KAgO2 (#14) / r2SCAN+rVV10 / V/N: 14.8 A^3/atom
Bi2CuO4Br (C2/m), no spin / r2SCAN+rVV10 / V/N: 16.4 A^3/atom
KBeH3 (Pm-3m) / DFT (r2SCAN) / V/N: 9.3 A^3/atom; vs experiment: KBeH3 (P21/c): volume = 16.82 Å³/atom (diffraction)
metaarsenic acid (HAsO3) (#102) / r2SCAN+rVV10 / V/N: 8.1 A^3/atom
Li3AuO3 (#136) / DFT (r2SCAN) / V/N: 10.6 A^3/atom; vs experiment: volume = 10.60 Å³/atom (diffraction)
RbRaBr3 (#62) / DFT (r2SCAN) / V/N: 39.2 A^3/atom
LiBaAs (#194) / hybrid DFT (HSE06) / V/N: 27.2 A^3/atom
CsW4O12 (#216) / DFT (PBEsol) / V/N: 16.0 A^3/atom
CsCl-type OsAl / DFT (r2SCAN) / V/N: 13.5 A^3/atom
NaLa(CO3)2 (#26) / PBE0 / V/N: 12.1 A^3/atom
Cs2CaNiBr6 (#187) / DFT (r2SCAN) / V/N: 34.5 A^3/atom
Ba3Tm2O6 (R3) / DFT (r2SCAN) / V/N: 19.5 A^3/atom
Sr2PCl (R-3m) / DFT (r2SCAN) / V/N: 30.1 A^3/atom
Ti3Cu2Si3 (#63) / DFT (PBE) / V/N: 14.2 A^3/atom
LaNiPt4 (#187) / DFT (r2SCAN) / V/N: 17.8 A^3/atom
ordered In0.5Al1.5Te3 (#8) / DFT (r2SCAN) / V/N: 38.7 A^3/atom